Calculated properties

Q: What does PET-OMat-S (machine-learned potential) give for rock-salt HfN (P = 10 GPa)?
A: The cell volume per atom is 11.2 Å³/atom.
Measurements on HfN (Fm-3m) at ambient pressure find a volume of 11.53 Å³/atom (diffraction).

Q: What does DFT-PBEsol give for YMg2B6 (R-3m)?
A: The cell volume per atom is 10.4 Å³/atom.

Q: What does DFT-PBEsol give for AlB2-type TiB2 (P = 3 GPa)?
A: The cell volume per atom is 8.3 Å³/atom.
In experiments on TiB2 (P6/mmm) at ambient pressure, the volume is 8.59 Å³/atom (diffraction).

Q: What does PET-MAD-S 1.6 (machine-learned potential) give for body-centered cubic Ba?
A: The cell volume per atom is 63.0 Å³/atom.
Experiment gives it a volume of 63.44 Å³/atom (300 K, diffraction).

Task: estimate the MACE-MPA-0 (machine-learned potential) result for TaGa3 (I4/mmm).
Answer: cell volume per atom 15.7 Å³/atom
In experiments on TaGa3 (I4/mmm), the volume is 16.05 Å³/atom (diffraction).

Task: estimate the EAM (force field) result for fcc Ag ((001)-plane biaxial strain: +1.5%).
Answer: cell volume per atom 17.2 Å³/atom
In experiments on unstrained Ag (Fm-3m), the volume is 16.87 Å³/atom (diffraction).

Task: estimate the MACE-MPA-0 (machine-learned potential) result for ScInAlN3 (P3m1).
Answer: cell volume per atom 11.0 Å³/atom

Q: What does DFT-PBE give for rock-salt ZrN (#225)?
A: The cell volume per atom is 12.1 Å³/atom.
When it is measured, the volume is 11.99 Å³/atom (diffraction).

Q: What does DFT-PBEsol give for KO3Br (R3m)?
A: The cell volume per atom is 16.6 Å³/atom.
Experimentally, it has a volume of 16.95 Å³/atom (diffraction).

Q: What does DFT-r2SCAN give for cubic TiC ((001)-plane biaxial strain: +2.4%)?
A: The cell volume per atom is 10.5 Å³/atom.
Measurements on unstrained TiC (Fm-3m) find a volume of 10.13 Å³/atom (diffraction).

Task: estimate the PET-MAD-S 1.6 (machine-learned potential) result for ZnGeN2 (#166).
Answer: cell volume per atom 9.5 Å³/atom
Experimentally, ZnGeN2 (Pna21) has a volume of 11.40 Å³/atom (diffraction).

Task: estimate the DFT-PBE result for B2 YMg.
Answer: cell volume per atom 27.4 Å³/atom
Experiment gives it a volume of 27.20 Å³/atom (diffraction).

Task: estimate the DFT-PBEsol result for layered LiRhO2.
Answer: cell volume per atom 9.3 Å³/atom

Task: estimate the DFT-PBE result for cristobalite-type BPO4 (#82).
Answer: cell volume per atom 11.0 Å³/atom
When it is measured, the volume is 10.38 Å³/atom (diffraction).

Q: What does SevenNet-l3i5 (machine-learned potential) give for Zr2Si (#140)?
A: The cell volume per atom is 19.5 Å³/atom.
Experiment gives it a volume of 19.29 Å³/atom (diffraction).

Q: What does DFT-PBEsol give for rock-salt CsCl (#225)?
A: The cell volume per atom is 41.1 Å³/atom.
In the lab, it shows a volume of 43.24 Å³/atom (diffraction).

Q: What does DFT-r2SCAN give for hexagonal ReB2 (under uniaxial strain of -1% in the [0001] direction)?
A: The cell volume per atom is 9.0 Å³/atom.
As measured, unstrained ReB2 (P63/mmc) has a volume of 9.08 Å³/atom (diffraction).

Q: What does DFT-PBEsol give for zinc-blende AlP (F-43m)?
A: The cell volume per atom is 20.4 Å³/atom.

Q: What does rev-vdW-DF2 give for rock-salt YSe?
A: The cell volume per atom is 23.7 Å³/atom.
Measurements on YSe (Fm-3m) find a volume of 23.76 Å³/atom (diffraction).

Q: What does PET-MAD-S 1.6 (machine-learned potential) give for LuCuS2 (#156)?
A: The cell volume per atom is 19.4 Å³/atom.
In experiments on LuCuS2 (Pnma), the volume is 20.06 Å³/atom (diffraction).

Task: estimate the PET-OMat-S (machine-learned potential) result for zinc-blende ZnS (F-43m) (at 7.5 GPa).
Answer: cell volume per atom 18.5 Å³/atom
Measurements on ZnS (F-43m) at ambient pressure find a volume of 19.78 Å³/atom (diffraction).

Q: What does DFT-PBEsol give for cubic Laves phase SrPd2?
A: The cell volume per atom is 19.6 Å³/atom.
Experimentally, it has a volume of 19.97 Å³/atom (diffraction).

Q: What does PET-OMAD-S (machine-learned potential) give for CaBe2N2 (#140)?
A: The cell volume per atom is 10.3 Å³/atom.
Experimentally, it has a volume of 10.64 Å³/atom (diffraction).

Q: What does r²SCAN+D3(BJ) give for MgGeN2 (#156) ((0001)-plane biaxial strain: +1.5%)?
A: The cell volume per atom is 12.1 Å³/atom.